Simulation summary

| formula | symmetry | case | functional | remark | computed band gap [eV] | experiment |
|---|---|---|---|---|---|---|
| orthorhombic Mg₄ZnS₂Se₃ | No. 44 | - | optB88-vdW | - | 2.52 | - |
| RbScO2 | P63/mmc | -2% uniaxial strain along [1-100] | WC | - | 3.31 | - |
| monoclinic LaCuSnS₃ | No. 11 | - | r²SCANh | - | 2.00 | - |
| ThNCl | P4/nmm | - | HSEsol | - | 3.55 | band gap = 3.79 eV (UV-vis diffuse reflectance) |
| Na2TiTeO6 | Fm-3m | - | LDA | - | 1.85 | - |
| rock-salt zirconium mononitride | No. 225 | (110)-plane biaxial strain: -1.6% | LDA | - | 0.00 | unstrained ZrN (NaCl type, Fm-3m): band gap = 0 eV (a metal, no gap) |
| tetragonal Ba₂PtAgN | No. 123 | - | HSE06 | - | 0.00 | - |
| monoclinic TeBr₃ | No. 8 | 1.5 GPa | HSE06+D3 | - | 2.89 | - |
| orthorhombic TiSi₃C₄ | No. 38 | (001)-plane biaxial strain: -2% | r2SCAN | - | 1.67 | - |
| monoclinic Cd₃ZnSe₃Te | No. 6 | - | HSE06 | - | 1.55 | - |
| ZnGe3O4 | Pmm2 | - | MS-PBEl | - | 0.71 | - |
| wurtzite ZnTe | P63mc | +2.4% biaxial strain in the (10-10) plane, other dimensions held | mBJ | - | 2.19 | ZnTe (P63mc): band gap = 2.3 eV (nanostructure, micro-photoluminescence of single nanowires at room temperature) |
| Ba2Ca2InGa3Al4 | I4mm | - | HSE06 | - | 0.00 | - |
| monoclinic Ca₆S₅Te | No. 12 | - | r²SCAN+rVV10 | - | 2.39 | - |
| hexagonal Mg₃Pt₂PdGa₃ | No. 189 | - | HSEsol | - | 0.00 | - |
| orthorhombic scandium digermanide (ScGe₂) | No. 63 | (001)-plane biaxial strain: -1% | HSE06 | - | 0.00 | unstrained ScGe2 (Cmcm): band gap = 0 eV (a metal, no gap) |
| ilmenite nickel titanium oxide | - | [0001] axis strained uniaxially by -1.5% | HSE06 | not the ground state | 4.07 | - |
| monoclinic Sc₂InGaN₄ | No. 12 | - | HSE06 | - | 2.99 | - |
| monoclinic Ta₉Sn₂Pb | No. 12 | - | SOGGA | - | 0.00 | - |
| Nb2Ti2C3 | R3m | - | r²SCAN+rVV10+SOC | - | 0.00 | - |
| LaSCl | Pnma | - | HSE06 | - | 2.70 | - |
| tetragonal C₃Si₂ | No. 141 | - | HSE06 | - | 0.00 | - |
| monoclinic LaSeO₃F | No. 11 | - | HISS | - | 6.60 | - |
| orthorhombic ordered Ga₀.₅Al₀.₅N | No. 31 | (001)-plane biaxial strain: -1.5% | r²SCAN+D3(BJ) | - | 3.50 | - |